First-principles data

DFT-r2SCAN gives MgScPtZn [F-43m] a crystal density of 8.078 g/cm³, a mean nearest-neighbour distance of 2.803 Å, an a-axis lattice constant of 6.472 Å and a Zn-site bond length averaged over the 8 nearest neighbours of 2.803 Å.
DFT-PBEsol gives TaCuIrAl [Pmmm, no. 47] a crystal density of 13.22 g/cm³, a mean nearest-neighbour distance of 2.652 Å, an a-axis lattice constant of 3.369 Å, a length of lattice vector b of 4.096 Å, a c of 4.221 Å and a Cu-site bond length averaged over the 12 nearest neighbours of 2.764 Å.
DFT-PBEsol gives Rb4SSe [R-3m, no. 166] a crystal density of 3.156 g/cm³, a mean nearest-neighbour distance of 3.346 Å, an a-axis lattice constant of 5.523 Å, a c of 27.06 Å and an average distance from the Rb site to its first coordination shell of 3.591 Å.
DFT-r2SCAN gives TaNb3AsSb3 [Pmm2] a crystal density of 9.173 g/cm³, a mean nearest-neighbour distance of 2.737 Å, an a-axis lattice constant of 3.628 Å, a length of lattice vector b of 3.658 Å, a c of 12.28 Å and a Sb-site bond length averaged over the 6 nearest neighbours of 2.786 Å.
DFT-PBEsol predicts that hexagonal close-packed silver has a crystal density of 10.73 g/cm³, a mean nearest-neighbour distance of 2.868 Å, an a-axis lattice constant of 2.868 Å, a c of 4.685 Å and an average bond length from Ag to its 12 closest atoms of 2.868 Å. Experiment gives it a = 2.93, c = 4.79 Å (diffraction). Experiment gives Ag (Fm-3m) a density of 10.5 g/cm³ (bulk).
DFT-PBEsol gives PbMgSnTe3 [Imm2, no. 44] a crystal density of 6.694 g/cm³, a mean nearest-neighbour distance of 3.037 Å, an a-axis lattice constant of 4.400 Å, a length of lattice vector b of 6.281 Å, a c of 13.16 Å and a Mg-site bond length averaged over the 6 nearest neighbours of 3.032 Å.
DFT-r2SCAN gives RuCuAl2 [Cmmm] a crystal density of 6.947 g/cm³, a mean nearest-neighbour distance of 2.561 Å, an a-axis lattice constant of 5.746 Å, a length of lattice vector b of 11.98 Å, a c of 3.037 Å and a Cu-site bond length averaged over the 8 nearest neighbours of 2.580 Å.
DFT-r2SCAN predicts that β-HgS [F-43m] (-0.5% uniaxial strain along [001]) has a crystal density of 7.420 g/cm³, a mean nearest-neighbour distance of 2.567 Å, a distance from mercury to the closest atom in its first coordination shell of 2.567 Å, a longest center-to-vertex distance in the Hg coordination polyhedron of 2.567 Å and an average lateral strain of 0.223 %. In the lab, unstrained HgS (metacinnabar (α', cubic), F-43m) shows a density of 7.7 g/cm³.
DFT-r2SCAN predicts that NbCo [P2/m, no. 10] has a crystal density of 9.069 g/cm³, a mean nearest-neighbour distance of 2.586 Å, an a-axis lattice constant of 4.652 Å, a length of lattice vector b of 2.738 Å, a c of 6.818 Å and a ∠(a, c) of the conventional cell of 106.2 °.
DFT-r2SCAN gives NaLi3ZrSe4 [P-43m] a crystal density of 2.997 g/cm³, a mean nearest-neighbour distance of 2.607 Å, an a-axis lattice constant of 6.299 Å and a Li-site bond length averaged over the 4 nearest neighbours of 2.662 Å.
DFT-r2SCAN predicts that Cu2Ag2In [Cm, no. 8] has a crystal density of 9.644 g/cm³, a mean nearest-neighbour distance of 2.653 Å, an a-axis lattice constant of 8.245 Å, a length of lattice vector b of 4.234 Å, a c of 5.709 Å and a ∠(a, c) of the conventional cell of 127.7 °.
DFT-r2SCAN predicts that Pb4HgS3Se2 [I4mm, no. 107] has a crystal density of 7.966 g/cm³, a mean nearest-neighbour distance of 2.856 Å, an a-axis lattice constant of 4.242 Å, a c of 29.74 Å and a Hg-site bond length averaged over the 6 nearest neighbours of 2.932 Å.
DFT-r2SCAN gives Y4AsN3 [Pm-3m, no. 221] a crystal density of 5.634 g/cm³, a mean nearest-neighbour distance of 2.592 Å, an a-axis lattice constant of 5.184 Å, an average bond length from N to its 6 closest atoms of 2.592 Å and an average bond length from As to its 6 closest atoms of 2.592 Å.
DFT-HSE06 predicts that LiGaCl4 [I-4] has a crystal density of 2.068 g/cm³, a mean nearest-neighbour distance of 2.222 Å, a c of 9.959 Å and a Li-site bond length averaged over the 4 nearest neighbours of 2.389 Å.
DFT-r2SCAN gives NaPbH [P21/m] a crystal density of 5.618 g/cm³, a mean nearest-neighbour distance of 2.083 Å, an a-axis lattice constant of 5.048 Å, a length of lattice vector b of 4.703 Å, a c of 6.199 Å and a ∠(a, c) of the conventional cell of 111.8 °.
DFT-HSE06 predicts that Sr2Ag2AsPO8 [Amm2, no. 38] has a crystal density of 5.012 g/cm³, a mean nearest-neighbour distance of 1.844 Å, an a-axis lattice constant of 7.207 Å, a length of lattice vector b of 6.004 Å, a c of 9.568 Å and an average bond length from As to its 4 closest atoms of 1.687 Å.
DFT-r2SCAN gives NiCu2Al3 [Cmmm, no. 65] a crystal density of 5.930 g/cm³, a mean nearest-neighbour distance of 2.504 Å, an a-axis lattice constant of 4.113 Å, a length of lattice vector b of 12.34 Å, a c of 2.942 Å and a Ni-site bond length averaged over the 12 nearest neighbours of 2.646 Å.
DFT-r2SCAN gives NaMgAs [F-43m, no. 216] a crystal density of 2.975 g/cm³, a mean nearest-neighbour distance of 2.808 Å, an a-axis lattice constant of 6.486 Å and an As-site bond length averaged over the 8 nearest neighbours of 2.808 Å.
DFT-PBEsol gives LiPbAs [P4/nmm, no. 129] a crystal density of 7.466 g/cm³, a mean nearest-neighbour distance of 2.753 Å, an a-axis lattice constant of 4.411 Å, a c of 6.608 Å and an As-site bond length averaged over the 9 nearest neighbours of 2.932 Å.
DFT-HSE06 gives SnCd4S2Te3 [R3m, no. 160] a crystal density of 5.179 g/cm³, a mean nearest-neighbour distance of 2.727 Å, an a-axis lattice constant of 4.409 Å, a c of 58.02 Å and a Sn-site bond length averaged over the 4 nearest neighbours of 3.019 Å.
DFT-r2SCAN predicts that LaAgMgIn4 [P4/mmm] has a crystal density of 6.823 g/cm³, a mean nearest-neighbour distance of 2.998 Å, an a-axis lattice constant of 4.865 Å, a c of 7.509 Å, an average bond length from In to its 11 closest atoms of 3.251 Å and an average bond length from Mg to its 11 closest atoms of 3.326 Å.
DFT-HSE06 gives InAl4NAs4 [Imm2] a crystal density of 4.349 g/cm³, a mean nearest-neighbour distance of 2.335 Å, an a-axis lattice constant of 3.901 Å, a length of lattice vector b of 3.904 Å, a c of 26.90 Å and a N-site bond length averaged over the 4 nearest neighbours of 2.075 Å.
DFT-r2SCAN gives Ca2SnGeAs4 [I-4] a crystal density of 4.288 g/cm³, a mean nearest-neighbour distance of 2.571 Å, an a-axis lattice constant of 6.962 Å, a c of 9.128 Å and a Ca-site bond length averaged over the 4 nearest neighbours of 2.956 Å.
DFT-r2SCAN predicts that Ti2Ru3Al [Cmmm, no. 65] has a crystal density of 8.413 g/cm³, a mean nearest-neighbour distance of 2.612 Å, an a-axis lattice constant of 4.280 Å, a length of lattice vector b of 12.86 Å, a c of 3.055 Å and a Ti-site bond length averaged over the 14 nearest neighbours of 2.808 Å.
DFT-r2SCAN gives RhNi2Ag3 [P4/mmm, no. 123] a crystal density of 10.47 g/cm³, a mean nearest-neighbour distance of 2.688 Å, an a-axis lattice constant of 2.709 Å, a c of 11.76 Å and an Ag-site bond length averaged over the 14 nearest neighbours of 2.881 Å.
DFT-PBEsol predicts that Sn8PbGe [P4/m, no. 83] has a crystal density of 7.822 g/cm³, a mean nearest-neighbour distance of 3.121 Å, an a-axis lattice constant of 7.219 Å, a c of 5.008 Å, an average bond length from Pb to its 12 closest atoms of 3.408 Å and an average bond length from Ge to its 12 closest atoms of 3.254 Å.
DFT-PBEsol predicts that Ce2Rh [R-3m, no. 166] has a crystal density of 9.387 g/cm³, a mean nearest-neighbour distance of 2.793 Å, an a-axis lattice constant of 4.054 Å, a c of 14.29 Å and a Ce-site bond length averaged over the 3 nearest neighbours of 2.793 Å.
DFT-r2SCAN predicts that SrZrSe2 [P63/mmc] has a crystal density of 5.679 g/cm³, a mean nearest-neighbour distance of 2.868 Å, an a-axis lattice constant of 3.891 Å, a c of 15.02 Å and a Sr-site bond length averaged over the 6 nearest neighbours of 3.059 Å.
DFT-r2SCAN predicts that Ba2HfZrN4 [I-4, no. 82] has a crystal density of 6.461 g/cm³, a mean nearest-neighbour distance of 2.235 Å, an a-axis lattice constant of 5.980 Å, a c of 8.629 Å, an average bond length from Zr to its 4 closest atoms of 2.077 Å and an average bond length from Hf to its 4 closest atoms of 2.055 Å.
DFT-r2SCAN gives Zr3SiSe [Cmcm, no. 63] a crystal density of 6.079 g/cm³, a mean nearest-neighbour distance of 2.633 Å, an a-axis lattice constant of 3.668 Å, a length of lattice vector b of 12.45 Å, a c of 9.113 Å and a Se-site bond length averaged over the 6 nearest neighbours of 2.660 Å.
DFT-r2SCAN predicts that CdGePBi [I212121, no. 24] has a crystal density of 6.323 g/cm³, a mean nearest-neighbour distance of 2.530 Å, an a-axis lattice constant of 5.900 Å, a length of lattice vector b of 6.282 Å, a c of 12.05 Å and a Bi-site bond length averaged over the 4 nearest neighbours of 2.795 Å.
DFT-r2SCAN gives W6MoRh [Cmmm] a crystal density of 17.29 g/cm³, a mean nearest-neighbour distance of 2.714 Å, an a-axis lattice constant of 6.290 Å, a length of lattice vector b of 8.922 Å, a c of 4.457 Å and an average distance from the W site to its first coordination shell of 2.813 Å.